RhGe4 (P3_121, No. 152), (10-10) surface, 14.3 Å thick film by PBEsol → density of electronic states g(E) within roughly 0.2 eV on either side of the Fermi level 0.348 states/eV per atom
ThPt2 (I4/mmm), (001) surface, 7.2 Å film by LDA (remark: doubtful: it includes the strain energy of another functional's geometry) → specific surface energy 1.30 J/m2
Fr3TeSe (P-6, No. 174), neutral tellurium on the selenium site, pure-element reservoirs, 30-atom supercell by MS-PBEl (remark: doubtful: it includes the strain energy of another functional's geometry) → energy of formation 0.34 eV
IrSi (P2_1/c, No. 14), (010) surface, 15.9 Å thick film by r²SCAN → specific surface energy 2.21 J/m2
Co2NiCu5 (Pmm2, No. 25), neutral vacant nickel site, supercell of 32 atoms by PBEsol → average outward displacement of the defect's nearest neighbors -0.017 Å, largest displacement magnitude among host-lattice atoms 0.032 Å
Mg2PdGa8 (P4/mmm), neutral Ga interstitial, 33-atom cell by r²SCAN → density of electronic states g(E) within roughly 0.4 eV on either side of the Fermi level 0.335 states/eV per atom
RbKS (Pnma, No. 62), (010) surface, 9.9 Å thick film by r2SCAN+D4+SOC → electron affinity χ 1.00 eV
HfNAt (Pmmn, No. 59), two-dimensional (2D) nanosheet, 1 layer thick by rVV10 → ionisation energy 5.24 eV
CdAt2 (C2/m, No. 12) by r2SCAN+rVV10 → volume per atom 38.7 Å3/atom
ordered Cd0.75Zn0.25S0.75Te0.25 (P3m1, No. 156) by HSE06 → volume per atom 26.3 Å3/atom
V6AlFeN2 (Amm2, No. 38) by SG4 → volume per atom 11.3 Å3/atom
Mg3Sc2SiO8 (Cm, No. 8) by HSE06 → formation energy from the elements -3.14 eV atom⁻¹
HfFeCoGa (F-43m, No. 216), tin dopant on a gallium site, sublattice concentration 1/8 by r²SCAN → density of electronic states g(E) within roughly 0.4 eV on either side of the Fermi level 0.540 states/eV per atom
ScFe4Si2 (P4_2/mnm, No. 136) by HSE06 → density of electronic states g(E) within roughly 0.4 eV on either side of the Fermi level 0.395 states/eV per atom, DOS spin polarization near E_F -18.72 %, maximum local spin moment 2.732 Bohr magnetons
MoNi2Al (P4/mmm, No. 123) by WC → density of electronic states g(E) within roughly 0.2 eV on either side of the Fermi level 0.812 states/eV per atom, Fermi-surface average of v_F 3.818 10⁵ m/s
LaSeF (P6_3/mmc, No. 194), (11-20) surface, 4.2 Å thick film by r²SCAN → ionisation energy 6.18 eV
ScRuSi (P-62m, No. 189) by HISS+SOC → calculated band gap E_g 0.00 eV; vs measured: ScRuSi (Pnma): band gap = 0 eV (a metal, no gap)
BaLa2Zn3 (P4/mmm, No. 123) by PBEsol (remark: without LO-TO splitting) → maximum zone-center phonon frequency (no LO-TO splitting) 122 cm^-1
Ga3AlN2As2 (Pm), neutral As-on-N antisite (next to 1 Al and 3 Ga), 32-atom cell, from the pure elements by r²SCAN → energy of formation -0.46 eV
ordered Cd0.5Zn0.5O (Pna2_1, No. 33), (100) surface, 14.7 Å thick film by vdW-DF-cx → electron affinity χ 5.02 eV
Bi2Se2Te, S substituting for Se (6-fold site) in a sheet, 1 in 14 by N12-SX → calculated largest energy gap near the Fermi level 1.557 eV, calculated energy separation between the highest filled and lowest empty states 1.557 eV
TiS2I2 (C2/m), neutral S vacancy (site 1 of 2), 30-atom cell by ωB97X → calculated largest energy gap near the Fermi level 6.329 eV, calculated energy separation between the highest filled and lowest empty states 6.329 eV
Pt2Cu (Pnma, No. 62), (100) surface, 7.6 Å thick film by r²SCAN → density of electronic states g(E) within roughly 0.2 eV on either side of the Fermi level 0.944 states/eV per atom
CaMg2Pd9 (P4/mmm, No. 123), platinum dopant on a palladium site (site 3 of 4), sublattice concentration 1/18 by mBEEF (remark: doubtful: it includes the strain energy of another functional's geometry) → substitutional energy -0.21 eV